DFT results

tetragonal NbCrBa₂S₅O (#107)
functional: DFT-r2SCAN
remark: not the ground state
total magnetic moment per atom: 0.3 μ_B/atom

Heusler Co₂MnGe, under 7.5 GPa
functional: DFT-r2SCAN
total magnetic moment per atom: 1.3 μ_B/atom
lab value: Co2MnGe (Fm-3m): net moment 1.25 μB/atom (at 5 K, by SQUID magnetometry, on a polycrystal)

cubic Co₂Si (#225)
functional: PBEsol+SOC
total magnetic moment per atom: 0.1 μ_B/atom

rhombohedral AgNi₂Co (#166)
functional: DFT-r2SCAN
total magnetic moment per atom: 0.8 μ_B/atom